First-principles data

Formula	Space group	System	lab value	Functional	Remark	Result
FePt2Ni	P2/m	-	-	SCAN	-	net magnetization 1.2 μ_B/atom
TiReS2Se2	P-6m2	-	-	PBE+D3(BJ)	-	crystal density 6.588 g cm⁻³; average nearest-neighbor distance 2.467 Å; a-axis length 3.329 Å; c lattice constant 11.98 Å; mean bond length between the Ti site and its 6 nearest neighbours 2.530 Å
barium tin titanium oxide Ba2SnTiO6	P4/mmm	+1% biaxial strain in the (110) plane	-	rigid-ion Morse (force field)	-	atomic volume 14 Å³ per atom
intermetallic SmMn5Ga7	Imm2	-	-	PBE	-	a-axis length 5.174 Å; cell parameter along the b axis 8.704 Å; c lattice constant 8.774 Å
indium gallium aluminum nitride InGa3Al3N7	Cm	-	-	HSE06@PBE	-	calculated band gap Eg 3.0 eV
CdZnW2O8	P2	+3% biaxial strain in the (100) plane, other dimensions held	-	PBE	-	calculated band gap Eg 2.9 eV
gold tin antimonide AuSn8Sb	C222	+1.5% biaxial strain in the (100) plane	-	PET-OMAD-S (machine-learned potential)	-	ΔE vs. the undeformed cell 2.075 meV/atom; half-trace of the in-plane stress tensor (compression negative) 0.816 GPa
Ni9Al2Ge	P4/mmm	+2.25% biaxial strain in the (100) plane	-	PBE	doubtful	density of states within about 0.4 eV of the Fermi energy 0.812 states/eV per atom
ordered PbHf0.5Ti0.5O3	P4/mmm	at 20 GPa	-	PBEsol	-	volume change -8.557 %
Fe3Si2O8	P21/c	-	-	PBE+U	-	largest on-site spin moment 4.320 μ_B
ordered TaSi0.5Ge0.5	Pmm2	+1.5% uniaxial strain along [010]	-	PBE	-	calculated band gap Eg 0.0 eV
ordered Hg0.5Zn0.5S	P63mc	+2.4% uniaxial strain along [11-20], other dimensions held	-	MACE-MPA-0+D3(BJ) (machine-learned potential)	-	ΔE vs. the undeformed cell 3.497 meV/atom; tension-positive uniaxial stress 2.022 GPa
ordered Mg1.5Zn1.5In2N4	C2	-	-	PET-OMat-S (machine-learned potential)	-	atomic volume 14 Å³ per atom
GeTe (germanium telluride)	-	2D form	-	HSE06	-	calculated lowest direct bandgap 1.164 eV
CuGe3Te4	Cmmm	at 6 GPa	-	PET-MAD-S 1.6 (machine-learned potential)	-	atomic volume 23 Å³ per atom
LiAsP3O10H	C2	-	-	PBEsol	-	crystal density 2.108 g cm⁻³; average nearest-neighbor distance 1.523 Å; a-axis length 10.46 Å; cell parameter along the b axis 8.785 Å; c lattice constant 6.333 Å; β (conventional cell) 114.6 °
ScBAl2N4	Pm	-	-	PBEsol	-	atomic volume 10 Å³ per atom
zirconium platinum selenide ZrPt2Se6	P-3m1	on the lattice of TiPt2Se6	-	PBE+D3(BJ)	-	density of states within about 0.2 eV of the Fermi energy 0.167 states/eV per atom
CdCl2-type NiCl2	R-3m	+1% biaxial strain in the (0001) plane	unstrained NiCl2 (R-3m): ordered moment = 2.11 μB (for Ni)	r2SCAN	-	largest on-site spin moment 1.604 μ_B
ordered Ba0.5Sr0.5HfO3	P4/mmm	+2% uniaxial strain along [010]	-	PBE	-	mean transverse strain ε_trans -0.483 %
HfNbNO3	P21	-	-	HSE06	-	calculated lowest direct bandgap 3.855 eV
Hf2ZrS5Se	-	2D form	-	PBEsol	-	hole eff. mass (directional harmonic avg.) 0.227 m₀
B2CTe	P3m1	-	-	rev-vdW-DF2	-	crystal density 5.273 g cm⁻³; average nearest-neighbor distance 1.804 Å; a-axis length 3.081 Å; c lattice constant 6.175 Å; mean bond length between the Te site and its 3 nearest neighbours 2.238 Å
Sn3N4 (tin nitride)	I-43d	-	-	PBEsol	doubtful	formation energy per atom 0.2 eV atom⁻¹
intermetallic La2ScTl9	P-3m1	-	-	r2SCAN	-	calculated band gap Eg 0.0 eV
BaCaTi2O6	I-42m	on the lattice of SrCaTi2O6	-	HSE06	-	calculated band gap Eg 3.7 eV
Ge2As2Te5	P-3m1	-	-	HSE06@PBE	-	calculated band gap Eg 0.5 eV
Al3PAs2	Imm2	-1% uniaxial strain along [010]	-	PBEsol	without LO-TO splitting	highest phonon wavenumber at q = 0 (without LO–TO splitting) 421 1/cm
tantalum tungsten molybdenum nitride TaWMoN3	Amm2	-	-	PET-MAD-S 1.6 (machine-learned potential)	-	atomic volume 10 Å³ per atom
intermetallic AgCd	Fd-3m	-	-	r2SCAN	-	lowest optical phonon frequency at Γ (imaginary shown as negative) 96.35 1/cm
Li3Co2TaO6	C2/m	-	-	mBJ	-	largest on-site spin moment 2.658 μ_B
ordered Mg0.5Zn0.5SiO3	C2/c	-	-	PBEsol	-	atomic volume 11 Å³ per atom